First-principles data

Calculations on Pd8SbP2 (100) (C2/m) (thickness t = 7.1 Å) with r²SCAN yield a density of states within about 0.2 eV of the Fermi energy of 0.494 states/eV per atom.

Calculations on a neutral oxygen vacancy defect (VO) (site 3 of 4) in ordered Mg0.375Cd0.375Zn0.25O (C2/m) (32-atom supercell) with HSE yield a theoretical maximum bandgap in the neighbourhood of the Fermi energy of 1.545 eV and a theoretical gap between the highest occupied and lowest unoccupied levels of 1.545 eV.

With PET-MAD-S 1.6+D3(BJ) (machine-learned potential), we obtain for Bi2TeSeS (C2/m) an atomic volume of 29.6 Å³ per atom.

Calculations on a substitutional phosphorus impurity at the carbon site (PC) (next to 6 Ti) in ordered Zr0.5Ti1.5C (P-3m1) (1 of 12 replaced) with PET-OMat-S (machine-learned potential) yield a ΔE_sub of 0.12 eV.

Calculations on Y4Ga2N (001) (I4/mmm) (thickness t = 22.3 Å) with GGA-PBEsol yield a work function of 2.82 eV.

With GGA-PBEsol, we obtain for CuSbSe (P213) an a of 6.216 Å.

Calculations on CsRbFeH4 (I-4m2) with GGA-PBEsol yield an atomic volume of 21.8 Å³ per atom.

With GGA-PBEsol, we obtain for a substitutional gallium impurity at the nickel site (GaNi) in NiSe2O5 (C2/c) (1 of 4 replaced) (remark: doubtful: the moment doesn't fit the electron count, so bands are partly filled on this k-mesh) a total spin magnetic moment of the cell of 1.598 Bohr magnetons and a largest atomic spin magnetic moment of 1.394 Bohr magnetons.

With PET-OMat-S+D3(BJ) (machine-learned potential), we obtain for a neutral gallium vacancy defect (VGa) (site 1 of 2) in ordered In0.75Ga0.25Se (P1) (vs. pure elements, 32 atoms/cell) a defect formation enthalpy ΔHf of 2.15 eV.

Calculations on a substitutional aluminum impurity at the zinc site (AlZn) (site 1 of 3) in ordered Hg0.5Zn0.5Te (P1) (1 of 6 replaced) with HSE (remark: doubtful: it includes the strain energy of another functional's geometry) yield a ΔE_sub of 1.03 eV.

Calculations on monoclinic MgWO4 with HSE yield a theoretical maximum bandgap in the neighbourhood of the Fermi energy of 4.776 eV and a theoretical gap between the highest occupied and lowest unoccupied levels of 4.776 eV. In experiments on it, the band gap is 4.95 eV (77 K, excitation threshold of thermally stimulated luminescence).

With r²SCAN, we obtain for ordered Cd0.2Hg0.8Te (100) (Imm2) (thickness t = 6.9 Å) (remark: doubtful: the cells may differ in a second way, such as a distortion that only some of them made, so their differences needn't come from the stated change) a surface energy σ of 0.19 J/m².